DFT results

zinc-blende AlP in F-43m by PBE (remark: without LO-TO splitting) => ω_max(Γ) 426 cm-1 [measured: zone-centre TO phonon 54.6 meV (300 K)]
PbSn in R-3m, -1.5% biaxial strain in the (10-10) plane by PBE (remark: without LO-TO splitting) => ω_max(Γ) 81 cm-1
ordered Cd0.25Zn0.75S0.75Se0.25 in P3m1, (0001)-plane biaxial strain: +4.5% by PET-OMat-S (machine-learned potential) (remark: without LO-TO splitting) => ω_max(Γ) 309 cm-1
Cs2MnNiI6 in P-3m1 by PET-OMat-S (machine-learned potential) (remark: without LO-TO splitting) => ω_max(Γ) 155 cm-1
V3WO8 in P2/m by SevenNet-l3i5 (machine-learned potential) (remark: doubtful: it relaxed to a cell whose proportions differ from the given one's by over 8%; without LO-TO splitting) => ω_max(Γ) 751 cm-1
rock-salt TiN in Fm-3m, -4.5% biaxial strain in the (001) plane by revPBE (remark: without LO-TO splitting) => ω_max(Γ) 640 cm-1
NaLuS2 in R-3m, +1.2% shear strain between [1-100] and [11-20] by r2SCAN (remark: without LO-TO splitting) => ω_max(Γ) 290 cm-1
TiSiC2 in P63mc by PET-OMAD-S (machine-learned potential) (remark: without LO-TO splitting) => ω_max(Γ) 792 cm-1
Pt4CoAl3 in P3m1 by PET-OMat-S (machine-learned potential) (remark: without LO-TO splitting) => ω_max(Γ) 373 cm-1
InGa4AlSb6 in P3m1 by MACE-MPA-0 (machine-learned potential) (remark: without LO-TO splitting) => ω_max(Γ) 291 cm-1
AlBNP in P3m1, (0001) plane strained biaxially by -3%, remaining dimensions unchanged by PBE (remark: without LO-TO splitting) => ω_max(Γ) 871 cm-1
InB3Sb4 in Pm by PET-MAD-S 1.6 (machine-learned potential) (remark: without LO-TO splitting) => ω_max(Γ) 574 cm-1
V2ZrTi2N5 in Cm by PET-OMat-S (machine-learned potential) (remark: without LO-TO splitting) => ω_max(Γ) 626 cm-1
Zn3AlGaO6 in R3m by SevenNet-l3i5+D3(BJ) (machine-learned potential) (remark: without LO-TO splitting) => ω_max(Γ) 656 cm-1
L12 AuAg3 in Pm-3m, on the lattice of MgAg3 by PBE (remark: without LO-TO splitting) => ω_max(Γ) 148 cm-1
ordered Sn0.5Si0.5O2 in I-4, (110)-plane biaxial strain: -0.5% by PBEsol (remark: without LO-TO splitting) => ω_max(Γ) 940 cm-1
GaAlBi2 in P-4m2, +1% uniaxial strain along [001] by LDA (remark: without LO-TO splitting) => ω_max(Γ) 298 cm-1
ordered Zr0.25Ti0.75Si in P21/m by PET-MAD-S 1.6 (machine-learned potential) (remark: without LO-TO splitting) => ω_max(Γ) 451 cm-1
ordered Mg2Hf0.5Zr0.5O4 in C2/m by MACE-MPA-0 (machine-learned potential) (remark: without LO-TO splitting) => ω_max(Γ) 639 cm-1
cubic aluminium antimonide by PBE+D3 (remark: without LO-TO splitting) => ω_max(Γ) 310 cm-1 [measured: highest zone-centre phonon 319 cm⁻¹ (infrared reststrahlen reflectivity)]
W2MoSi6 in C222 by PBEsol (remark: without LO-TO splitting) => ω_max(Γ) 423 cm-1
ordered In0.5Ga0.5Se0.25Te0.75 in Fmm2, (001)-plane biaxial strain: -1.2% by PBE (remark: without LO-TO splitting) => ω_max(Γ) 236 cm-1
InAlAsBi in P3m1, in the unit cell of InAlAsSb by r2SCAN (remark: without LO-TO splitting) => ω_max(Γ) 298 cm-1
Cu3Zn2Al5 in Cm by PET-OMAD-S (machine-learned potential) (remark: without LO-TO splitting) => ω_max(Γ) 369 cm-1